DFT results

compound  case  method  result  experiment
spherocobaltite (CoCO<sub>3</sub>)  at 600 K  r2SCAN+U  ω at 50% κ<sub>ph</sub> accumulation (100 nm grains) 122 cm-1; ω at 90% κ<sub>ph</sub> accumulation (100 nm grains) 267 cm-1  -
α-BiB<sub>3</sub>O<sub>6</sub>  -  HSE  electronic contribution to the dielectric constant 3.20; n 1.79; n<sub>max</sub> − n<sub>min</sub> 0.161; optical reflectivity at photon energies below E<sub>g</sub> 0.080; electronic polarizability α<sub>e</sub> 11.5 Å³ per formula unit  electronic permittivity = 2.9 (monoclinic, single crystal, along b, 300 K, polarized IR reflectivity), refractive index = 1.7585 (single crystal, least principal value)